* hexagonal InNbC$_{2}$ (P6$_{3}$mc, no. 186): PET-OMat-S+D3(BJ) (machine-learned potential) volume 15.4 Å³/atom
* hexagonal ZrHfN$_{2}$ (P$\bar{6}$m2, no. 187): MACE-MPA-0 (machine-learned potential) volume 12.0 Å³/atom
* PtCo2Al6 (P4/mmm), at 6 GPa: EAM (force field) (remark: doubtful: it relaxed to a cell whose proportions differ from the given one's by over 8%) volume 16.0 Å³/atom
* tetragonal TaVS$_{5}$ (I4mm, no. 107): r2SCAN volume 31.5 Å³/atom
* KNiP3O9 (R3): CHGNet 0.3.0 (machine-learned potential) volume 15.2 Å³/atom; vs lab value: volume 14.58 Å³/atom (diffraction)
* monoclinic ZnWO$_{4}$ (P2/c, no. 13), (001) in-plane biaxial strain of +1%: MACE-MPA-0 (machine-learned potential) volume 11.7 Å³/atom; vs lab value: unstrained ZnWO4 (P2/c): volume 11.07 Å³/atom (293 K, diffraction)
* HgBi2TiO6 (P4mm): LDA volume 14.4 Å³/atom
* orthorhombic GeSb$_{2}$SeTe$_{3}$ (Imm2, no. 44): PBE volume 32.2 Å³/atom
* tetragonal YInAlN$_{3}$ (I4mm, no. 107), under 7.5 GPa: LDA volume 11.4 Å³/atom
* cubic LaAlO$_{3}$ (Pm$\bar{3}$m, no. 221), [111] axis strained uniaxially by -1.5%: TPSS volume 10.8 Å³/atom; vs lab value: unstrained LaAlO3 (Pm-3m): volume 11.11 Å³/atom (diffraction)
* MnFe4B2P (I4/mcm), -4.5% biaxial strain in the (100) plane: CHGNet 0.3.0 (machine-learned potential) volume 9.4 Å³/atom
* YYbAl2O6 (P-3m1): PBEsol volume 11.4 Å³/atom